DFT results

| formula | space group | case | observed | theory | remark | result |
|---|---|---|---|---|---|---|
| K1 Nd1 O2 | R3̄m | - | - | HSE06 | 4f levels left out | calculated energy band gap 5.16 eV |
| Bi2 Ca4 O1 | I4/mmm | Bi-site Po | - | a hydrogen-like model (on r²SCAN's band mass) | a hydrogen-like estimate | depth of the deepest CTL from the closest band edge (HSE06 hybrid functional) 0.00 eV; dopant donor ionisation energy from the conduction-band edge calculated with HSE06 0.00 eV |
| stannite CuZn₂InS₄ | I4̄2m | - | - | DD-r²SCANH with spin-orbit coupling | - | calculated energy band gap 2.26 eV |
| Na4 O5 Te1 | P1̄ | - | - | HSE06 | - | calculated smallest direct gap 4.29 eV; calculated energy gap including spin-orbit interaction 4.15 eV |
| CdNb2O6 | Pbcn | - | - | r²SCAN+rVV10 | - | volume 12.3 A^3/atom |
| As2 Cu1 Ga3 Te2 | P4̄m2 | (114) surface plane, against: water | - | HSE06, as a correction to r²SCAN+rVV10 | - | ionisation energy calculated with HSE06 5.00 eV; EA (HSE06) 3.91 eV |
| Ba3 O20 Si4 Te1 Zn6 | C2/m | - | - | r²SCAN | - | modulus of elasticity in shear 46 GPa; Young's modulus E 121 GPa |
| Cu2 Ga3 Sr3 | C2/m | (001) surface plane | - | r²SCAN | on the Sr side of (001), O next to Sr, H to Ga and Sr | ΔE‡_diss(H₂O*, r²SCAN) 0.18 eV; ETS(H₂O dissociation, r²SCAN) -0.671 eV; dissociative chemisorption energy of H₂O with fragments on neighbouring sites at the r²SCAN level -2.89 eV |
| Ag1 Au2 Cu1 | P4/mmm | - | - | r²SCAN | - | modulus of elasticity in shear 28 GPa; Young's modulus E 79 GPa |
| Sb1 Sc3 Se2 | P3̄m1 | - | - | r²SCAN | - | magnetization M 0.00 Bohr magnetons per atom |
| O15 Pb16 S1 | P1 | treated as non-magnetic | - | HSE06+D3 | - | volume 19.7 A^3/atom |
| MgS2O7 | P-1 | - | - | HSE06 | - | formation energy per atom -1.73 eV/atom |
| Mn6 Sc1 Sn6 | P6/mmm | (101̄1) surface plane | - | RPBE | - | γ_surf 0.90 J m⁻² |
| O12 Sc6 W1 | R3̄ | - | - | r²SCAN+rVV10 | - | elongation of the Wulff polyhedron 1; Wulff shape flatness 1.21; area fraction of the dominant facet family in the Wulff shape 49 %; ⟨γ⟩_Wulff 1.31 J m⁻²; 5 nm particle formation energy -3.493 eV/atom; particle sphericity from the Wulff construction 0.88 |
| Cd4ZnTe5 | I-4 | (130) surface | - | r²SCAN | - | γ_surf 0.37 J m⁻² |
| Ir1 Zn1 | Pm3̄m | - | - | r²SCAN | - | formation energy per atom -0.17 eV/atom |
| Bi1 Ge5 La8 | I4̄ | He in an interstitial position | - | r²SCAN | - | binding energy Eb of one inserted He atom -0.95 eV; ΔV_rel(He_i) 5.3 Å^3; change in total magnetic moment of the cell on adding one He atom 0.88 μB |
| Al5 Ir3 La2 | Ibam | (010) surface plane | - | RPBE | - | ΔE_ads of undissociated H₂O at the RPBE level -0.48 eV |
| C7 Ti8 | Fm3̄m | - | - | r²SCAN | - | bulk elastic modulus 238 GPa |
| As2 Ca2 O1 Sr2 | I4/mmm | - | - | r²SCAN+rVV10 | - | mass density 4.12 g/cm3; energy above the convex hull of competing phases -82 meV/atom; E_coh 4.48 eV/atom |
| Nb3S2 | I4/mmm | - | - | LDA | - | formation energy per atom -0.85 eV/atom |
| Mg6Cu2In | Immm | - | - | r²SCAN | - | volume 19.7 A^3/atom |
| Cs6MgTe4 | P63mc | - | - | DD-RSH-CAM with spin-orbit coupling | - | calculated DD-RSH-CAM minimum direct gap minus fundamental gap 0.00 eV |
| Fe1 Ge3 Mn2 | Cmmm | (001) surface plane | - | r²SCAN | - | meta-GGA (r2SCAN) adsorption energy for *O -0.534 eV |
| Br2 Nb1 Se2 | P1̄ | - | volume 26.08 Å³/atom (diffraction) | r²SCAN+rVV10 | - | volume 26.1 A^3/atom |
| Zr4PtCu | I422 | neutral Cu vacancy, Cu-rich | - | r²SCAN | - | E_form 1.34 eV |
| Sr24Nb15SbO64 | R3m | - | - | HSE06 | - | calculated energy gap including spin-orbit interaction 5.53 eV |
| MnNi4 | Cmmm | - | - | r²SCAN | - | ⟨γ⟩_Wulff 2.292 J m⁻²; Wulff shape flatness 1.01; elongation of the Wulff polyhedron 1.01; particle sphericity from the Wulff construction 0.93; 5 nm particle formation energy 0.043 eV/atom |
| Cr1 In3 O6 | Ia3̄ | - | - | r²SCAN+U+rVV10 | - | modulus of elasticity in shear 74 GPa; Young's modulus E 195 GPa |
| Ca1 Si1 Sr1 | Pnma | - | volume 30.63 Å³/atom (diffraction) | r²SCAN | - | volume 30.3 A^3/atom |
| yttrium orthoaluminate (YAlO₃) | P6₃cm | - | - | the study of doping limits (r²SCAN, against HSE06's band edges) | - | p-type pinning level E_pin − E_VBM 1.58 eV; n-type doping limit below the CBM 1.09 eV |
| Ag2 Ge1 S1 Se2 | Cmc2₁ | - | - | r²SCAN+rVV10 | - | Wulff shape flatness 1.42; area fraction of the dominant facet family in the Wulff shape 38 %; ⟨γ⟩_Wulff 0.345 J m⁻² |